First-principles data

formula & space group & case & method & calculated minimum direct energy gap [eV] & observed \\
\hline
muriate of potash (KCl) & - & (001) facet, slab thickness = 12.5 Å & DFT-HSE06 & 6.236 & bulk KCl (Fm-3m): band gap 8.7 eV (single crystal, direct) \\
GST-124 (GeSb2Te4) & R3m, #160 & - & DFT-HSE06 & 0.438 & - \\
BaPbSn2S4 & C2/m & (010) surface, 10.5 Å film & DFT-PBEsol & 0.852 & - \\
CaZnF4 & I41/a & (001) surface, 8.2 Å film & HSE06@PBE & 7.516 & - \\
MoSeTe & P3m1, #156 & two-dimensional crystal, 1 monolayer & rVV10 & 1.330 & - \\
GaInSSe & P63mc, #186 & two-dimensional crystal, 4 ML & HSE06@PBE & 1.545 & - \\
monoclinic Cu2GeS3 & Cc & - & B3LYP & 1.230 & band gap 1.59 eV (exciton photoluminescence) \\
ilmenite-type magnesium metastannate & R-3, #148 & - & HSE06@PBE & 4.562 & - \\
palladium(II) selenite (PdSeO3) & P21/m, #11 & two-dimensional crystal, 2 ML & rev-vdW-DF2 & 1.249 & - \\
rock-salt SrS & Fm-3m & (001) surface, 17.7 Å film & HSEsol & 3.212 & bulk SrS (NaCl type, Fm-3m): smallest direct gap 4.83 eV (single crystal, 2 K, direct gap at X point) \\
Zn2Na2S3 & P21/c, #14 & (010) facet, slab thickness = 3.5 Å & DFT-PBEsol & 2.590 & bulk Zn2Na2S3 (C2/c): band gap 3.6 eV (powder, diffuse reflectance) \\
lithium fluoride (LiF) & - & (001) facet, slab thickness = 17.6 Å & HSE06+D3(BJ) & 8.589 & bulk LiF (NaCl structure, Fm-3m): band gap 13.6 eV \\